{"formula": "α-SnSe", "sg": "Pnma", "case": "sheet, 1 layer", "xc": "LAK", "remark": "doubtful", "electron band mass [m_e]": 0.14}
{"formula": "In4Al2P3Sb3", "sg": "Cm", "xc": "rev-vdW-DF2", "calculated gap between the highest occupied and lowest unoccupied levels [eV]": 0.047}
{"formula": "Ga6Se3Te2S", "case": "neutral antisite Te on the Se sublattice (site 1 of 2) in a sheet, 36-atom host supercell", "xc": "PBE0@PBE", "remark": "doubtful", "ionization energy [eV]": 6.44}
{"formula": "LiAlO2", "sg": "P41212", "xc": "PBEsol", "unit-cell edge length a [Å]": 5.176, "c-axis length [Å]": 6.265, "experiment": "a = 5.169, c = 6.268 Å"}
{"formula": "Pt3Se4Te2", "sg": "P3m1", "xc": "LDA", "average DOS within approximately ±0.2 eV of the Fermi level [states/eV per atom]": 0.341}
{"formula": "Sn2SeTe", "sg": "C2/m", "case": "free-standing 2D crystal, 2-layer slab", "xc": "r2SCAN+rVV10", "electron affinity [eV]": 3.54}
{"formula": "calcium dichloride", "case": "thin (111)-oriented layer, ~8 Å thick, outermost Cl replaced by F", "xc": "PBEsol", "mean distance to the closest neighbouring atom [Å]": 2.770, "thickness between the outermost atoms [Å]": 4.713, "dNN between a substituted site and the rest of the film [Å]": 2.771}
{"formula": "ScCoSn", "sg": "Fmmm", "case": "(110) surface, 4.6 Å film", "xc": "PBEsol", "vacuum work function [eV]": 3.76}
{"formula": "HfSSe", "sg": "P3m1", "case": "free-standing 2D crystal, 1 layer thick", "xc": "PBE", "remark": "doubtful: it includes the strain energy of another functional's geometry", "cleavage energy [J m-2]": -0.02}
{"formula": "R8 Si", "sg": "R-3", "case": "(10-10) surface, 3.4 Å film, hydrogen-capped", "xc": "PET-OMat-S (machine-learned potential)", "surface energy γ relative to the bulk crystal and gas-phase H2 [J m-2]": -0.051}
{"formula": "ZrHf2SeS5", "case": "neutral antisite Se on the S sublattice (site 2 of 3) in a sheet, 36-atom host supercell", "xc": "PBE", "calculated width of the largest electronic gap close to EF [eV]": 0.976, "calculated gap between the highest occupied and lowest unoccupied levels [eV]": 0.976}
{"formula": "tungsten digermanide", "sg": "Immm", "case": "W-site Ti, 1-in-9 doping, with +0.8% equibiaxial strain parallel to (100)", "xc": "PBE", "unit-cell edge length a [Å]": 3.330, "lattice parameter b [Å]": 3.370, "c-axis length [Å]": 8.357, "average distance from the dopant site to its 10 nearest neighbors [Å]": 2.752, "relative change in volume per atom [%]": 0.120}
{"formula": "potassium chloroaurate", "sg": "P2_1/c", "case": "Au-site Zn (site 2 of 2), sublattice concentration 1/4", "xc": "PBE", "energy of substitution [eV]": -0.63}
{"formula": "PdAsBr", "sg": "P2_12_12_1", "xc": "PBE", "ΔHf [eV per atom]": -0.18}
{"formula": "Ti2GeO6", "sg": "C2", "xc": "rigid-ion Morse (force field)", "bulk elastic modulus [GPa]": 55}
{"formula": "hafnium zirconate", "sg": "I-4m2", "xc": "vdW-DF2", "atomic volume [Å3/atom]": 15.0}
{"formula": "GeSi7", "sg": "R3", "case": "Ge-site Sb, sublattice concentration 1/4", "xc": "PBE", "energy of substitution [eV]": 0.55}
{"formula": "Pt2Mo (001)", "sg": "Immm", "case": "film 12.4 angstroms in thickness", "xc": "PET-OMAD-S (machine-learned potential)", "γ_surf [J m-2]": 2.42}
{"formula": "Ni4Pt2CoMnMo8", "sg": "I4/mmm", "xc": "PET-OMat-S (machine-learned potential)", "bulk elastic modulus [GPa]": 236}
{"formula": "zinc-blende aluminum monophosphide (110)", "sg": "F-43m", "case": "film 7.7 angstroms in thickness", "xc": "PBE+D3", "ionization energy [eV]": 5.56}
{"formula": "SnTiCd2O6", "sg": "R3", "xc": "PBEsol", "ΔHf [eV per atom]": -1.92}
{"formula": "TiZrSrBaO6", "sg": "F-43m", "xc": "LDA", "electron band mass [m_e]": 0.58}
{"formula": "Na3PN2O6", "sg": "Imm2", "xc": "PBEsol", "atomic volume [Å3/atom]": 14.3}
{"formula": "wurtzite cadmium(II) telluride", "sg": "P6_3mc", "xc": "MACE-MPA-0 (machine-learned potential)", "atomic volume [Å3/atom]": 36.9, "experiment": "CdTe (F-43m): volume = 34.01 Å³/atom (diffraction)"}